Within PBE+D3(BJ), 1T-PtSe₂ [P3̄m1] (remark: without LO-TO splitting) is found to have an ω_max(Γ) of 216 1/cm. Within SevenNet-0+D3(BJ) (machine-learned potential), rocksalt GaN (-4.5% (001) biaxial strain, out-of-plane dimension fixed) (remark: without LO-TO splitting) is found to have an ω_max(Γ) of 418 1/cm. When unstrained GaN (F-43m) is measured, the highest zone-centre phonon is 552 cm⁻¹. Se1 Te2 Zn3 [Cmc2₁] was studied in PBE+D3 (remark: without LO-TO splitting), where its ω_max(Γ) equals 225 1/cm. CoAl3 [P4/mmm] was studied in DFT-PBE (remark: without LO-TO splitting), where its ω_max(Γ) equals 307 1/cm. Within DFT (LDA), t-Te (-4.5% uniaxial strain parallel to [11̄00]) (remark: without LO-TO splitting) is found to have an ω_max(Γ) of 126 1/cm. As measured, unstrained Te (crystalline tellurium, P3121) has a highest zone-centre phonon of 142 cm⁻¹ (Raman scattering). ordered Sn₀.₅Si₀.₅O₂ [Pmma] was studied in rigid-ion Morse (force field) (remark: without LO-TO splitting), where its ω_max(Γ) equals 1031 1/cm. VSnS4 [Imma] was studied in MACE-MPA-0 (machine-learned potential) (remark: without LO-TO splitting), where its ω_max(Γ) equals 309 1/cm. Hf1 N1 [P6₃/mmc] was studied in DFT-PBEsol (remark: without LO-TO splitting), where its ω_max(Γ) equals 668 1/cm. Within DFT (r2SCAN), ordered Hf₀.₅Zr₀.₅GeO₄ [Cm] (lattice fixed to that of HfZrTi₂O₈) (remark: without LO-TO splitting) is found to have an ω_max(Γ) of 818 1/cm. Within MACE-MPA-0+D3(BJ) (machine-learned potential), Mo2 O11 Ta2 [R3̄m] (2 GPa) (remark: without LO-TO splitting) is found to have an ω_max(Γ) of 1027 1/cm. LiO3Cl [P21/m] was studied in PBEsol+D3 (remark: doubtful: it relaxed to a cell whose proportions differ from the given one's by over 8%; without LO-TO splitting), where its ω_max(Γ) equals 990 1/cm. Within DFT (r2SCAN), α-Sc (biaxially strained by +2.25% in the (101̄0) plane) (remark: without LO-TO splitting) is found to have an ω_max(Γ) of 217 1/cm. In the lab, unstrained Sc (P63/mmc) shows a highest zone-centre phonon of 230.5 cm⁻¹ (inelastic neutron scattering).